First-principles data

| Formula | Symmetry | Case | Theory | Atomic volume [Å³/atom] | measured |
|---|---|---|---|---|---|
| BeMg₃Se₂Te₂ | #25 | - | SevenNet-l3i5 (machine-learned potential) | 27.8 | - |
| C₁₆H₁₀HgN₄S₄ | #5 | (001) biaxial strain, ε = -1.6% | r²SCAN+D3(BJ) | 12.0 | unstrained C16H10HgN4S4 (C2): volume = 12.51 Å³/atom (105 K, diffraction) |
| C2H4O2SSe | Pc | at 6 GPa | r²SCAN+rVV10+SOC | 9.4 | C2H4O2SSe (Pc) at ambient pressure: volume = 11.87 Å³/atom (173 K, diffraction) |
| intermetallic Ni₃Ga | #225 | - | LDA | 10.8 | - |
| PdAu4Ag3 | I4/mmm | +2.4% biaxial strain in the (001) plane | r2SCAN | 17.2 | - |
| Ge₄SSe₂Te | #10 | at 1.5 GPa | LDA | 21.2 | - |
| barium zinc oxide (Ba₂ZnO₃) | #164 | - | sX-LDA | 15.8 | Ba2ZnO3 (C2/c): volume = 17.36 Å³/atom (diffraction) |
| titanium iridium germanide (TiIr₄Ge₃) | #139 | - | r2SCAN | 14.6 | - |
| Sr2TiIrO6 | C2/m | - | r²SCAN+D3(BJ) | 11.9 | - |
| Cd₆S₂Se₃Te | #8 | (001) biaxial strain, ε = +0.8% | MACE-MPA-0 (machine-learned potential) | 30.1 | - |
| magnesium lanthanum cobalt carbide (MgLa₂CoC) | #123 | at 4 GPa | PBEsol | 20.1 | - |
| rutile SnO2 | P42/mnm | - | PBEsol+D3 | 12.4 | volume = 11.91 Å³/atom (diffraction) |
| intermetallic Nb₂Ru₃Sn₂ | #160 | - | r2SCAN | 17.5 | - |
| intermetallic Y₃Ru₂Zn₄ | #12 | - | HSEsol | 18.9 | - |
| 3R-TaSe2 | R3m | at 2 GPa | rev-vdW-DF2 | 21.3 | TaSe2 (P63/mmc) at ambient pressure: volume = 21.67 Å³/atom (diffraction) |
| intermetallic TiCoCu | #107 | - | SevenNet-l3i5 (machine-learned potential) | 12.7 | - |
| MnRuRhGa | R3m | at 6 GPa | r2SCAN | 13.1 | - |
| intermetallic HfNi₂Zn | #123 | - | HSE06 | 14.0 | - |
| KRuO3 | Pm-3m | - | SevenNet-l3i5 (machine-learned potential) | 12.2 | - |
| intermetallic BaCd₂Pd | #63 | - | PET-OMat-S (machine-learned potential) | 27.4 | - |
| Al₃PAs₂ | #164 | - | HSE06 | 17.3 | - |
| tin copper oxide (SnCu₃O₄) | #42 | - | MACE-MPA-0 (machine-learned potential) | 12.9 | - |
| intermetallic Ti₆Fe₅Al | #71 | at 4 GPa | PBEsol | 12.6 | - |
| Nb4Pd3 | P6/mmm | - | r2SCAN | 16.7 | - |
| CS₁₄ | #166 | at 1 GPa | PET-MAD-S 1.6+D3(BJ) (machine-learned potential) | 23.7 | CS14 (R-3m) at ambient pressure: volume = 25.30 Å³/atom (diffraction) |
| ordered In₀.₅Ga₀.₅P | #156 | - | vdW-DF2 | 25.4 | - |
| Zn₂Hg₂SSe₂Te | #38 | - | r2SCAN | 26.6 | - |
| NiCu6Zn | P4/mmm | -0.75% biaxial strain in the (001) plane | r2SCAN | 11.5 | - |
| MgCd₇SeTe₇ | #25 | - | PBEsol | 33.3 | - |
| WPt7 | I4/mmm | - | r2SCAN | 15.4 | - |
| barium tantalum selenide (Ba₃TaSe₆) | #12 | - | LDA | 29.9 | - |
| MoW₂Se₃Te₃ | #156 | - | LDA | 22.1 | - |